Simulation summary

As measured, unstrained MnCo2Sn (Fm-3m) has a saturation moment per atom of 1.27 μB (saturation magnetisation). Heusler MnCo2Sn (uniaxial strain ε = +1.5% along [110]) was studied in DFT-HSE06, where its magnetic moment equals 1.87 μB/atom.

Within MGGAC, Fe3CoPt2 (P4/mmm, #123) is found to have a magnetic moment of 1.98 μB/atom.

Within r2SCANh, gadolinium vanadate (P4/nbm, #125) is found to have a magnetic moment of 1.17 μB/atom.

CsErS2 (R-3m, #166) was studied in HSEsol, where its magnetic moment equals 0.75 μB/atom.

Rh6CuNiAl4 (I4/mmm, #139) (-2.25% biaxial strain in (100), no Poisson relaxation) was studied in DFT-r2SCAN, where its magnetic moment equals 0.16 μB/atom.

YZrFeAl3 (R3m) was studied in DFT-r2SCAN, where its magnetic moment equals 0.24 μB/atom.

nickel oxide (R-3m, #166) (uniaxial strain ε = -3% along [1-100]) was studied in DFT-HSE06, where its magnetic moment equals 0.00 μB/atom.

Within HISS, 1T-vanadium diselenide (P-3m1, #164) (remark: doubtful: the cells may be in different spin or electronic states, so their differences needn't come from the stated change) is found to have a magnetic moment of 0.43 μB/atom.

Mn4S3Te (Cm) (on the lattice of Cd4S3Te) was studied in DFT-r2SCAN, where its magnetic moment equals 2.50 μB/atom.

CeScSi (I4/mmm, #139) (-3% (001) biaxial strain) was studied in r2SCAN+SOC, where its magnetic moment equals 0.59 μB/atom.

Within DFT-HSE06, Cr2InB (P63/mmc) (on the lattice of Cr2AlB) is found to have a magnetic moment of 0.29 μB/atom.

Experimentally, unstrained SrRuO3 (orthorhombic) has a saturation moment per atom of 0.28 μB (low temperature). Within DFT-HSE06, SRO (I4/mcm, #140) (uniaxial strain ε = +1% along [001]) is found to have a magnetic moment of 0.40 μB/atom.

Within DFT-PBEsol, Ca2ZnNiRu (Cm, #8) is found to have a magnetic moment of 0.11 μB/atom.

Fe4Ag5 (I4/mmm, #139) (lattice parameters set to Fe4Pt5 values) was studied in DFT-PBEsol, where its magnetic moment equals 1.12 μB/atom.

WNi3 (Pm-3m) was studied in DFT-r2SCAN, where its magnetic moment equals 0.49 μB/atom.

Experimentally, Ni (Fm-3m) has a saturation moment per atom of 0.6 μB (bulk value). hcp nickel (P63/mmc, #194) was studied in r2SCAN+SOC, where its magnetic moment equals 0.68 μB/atom.

Within DFT-PBEsol, CoAg5 (Cmmm) (remark: not the ground state) is found to have a magnetic moment of 0.26 μB/atom.

LuTi2Mn3 (P4/mmm, #123) was studied in PBEsol+U, where its magnetic moment equals 0.56 μB/atom.

Co4Si (I4/m, #87) (uniaxial strain ε = -1% along [001]) was studied in DFT-r2SCAN, where its magnetic moment equals 1.27 μB/atom.

Within r2SCAN+rVV10, NbReSeTe3 (P3m1, #156) (remark: doubtful: two programs disagree under rVV10) is found to have a magnetic moment of 0.22 μB/atom.

NiRhF6 (R-3, #148) (-1.2% (0001) biaxial strain) was studied in MS0, where its magnetic moment equals 0.38 μB/atom.

YFeOSe2 (C2/m, #12) was studied in DFT-r2SCAN, where its magnetic moment equals 0.65 μB/atom.

Experiment gives unstrained MnFe2Al (Fm-3m) a saturation moment per atom of 0.395 μB (magnetization). Within DFT-HSE06, MnFe2Al (Fm-3m, #225) (lattice parameters set to MnFe2Ga values) is found to have a magnetic moment of 2.53 μB/atom.

VFe2Ni (R-3m) was studied in PBEsol+SOC, where its magnetic moment equals 1.12 μB/atom.